{"formula": "Y3Ni", "sg": "Cmcm", "xc": "r2SCAN meta-GGA", "magnetic moment [μ_B/atom]": 0.29}
{"formula": "PbI₂", "sg": "#14", "xc": "HSE06 hybrid DFT", "calculated minimum vertical gap between the valence and conduction bands [eV]": 2.88, "observed": "PbI2 (P-3m1): band gap 2.3 eV"}
{"formula": "K₂AgBiCl₆", "sg": "#146", "xc": "r²SCAN+rVV10", "E_f [eV per atom]": -1.56}
{"formula": "elpasolite Cs₂NaYCl₆", "xc": "r²SCAN+rVV10", "remark": "without LO-TO splitting", "ω_max(Γ) [cm-1]": 295, "observed": "highest zone-centre phonon 285 cm⁻¹ (Raman spectroscopy)"}
{"formula": "CsBaBi₆", "sg": "#166", "xc": "r2SCAN meta-GGA", "crystal density [g/cm³]": 7.97, "decomposition energy ΔEd (compound minus competing phases) [meV per atom]": 112, "cohesion energy [eV per atom]": 2.38, "N(EF) [per eV per atom]": 0.57}
{"formula": "YInS2", "sg": "R-3m", "xc": "r²SCAN+rVV10", "crystal density [g/cm³]": 4.39, "decomposition energy ΔEd (compound minus competing phases) [meV per atom]": 65, "cohesion energy [eV per atom]": 4.91}
{"formula": "ZrO2", "sg": "Pca21", "xc": "r2SCAN meta-GGA", "magnetic moment [μ_B/atom]": 0.00}
{"formula": "C40 TaGe₂", "xc": "PBEsol with the coupling to phonons", "Sommerfeld coefficient [mJ/(mol K²)]": 4.62}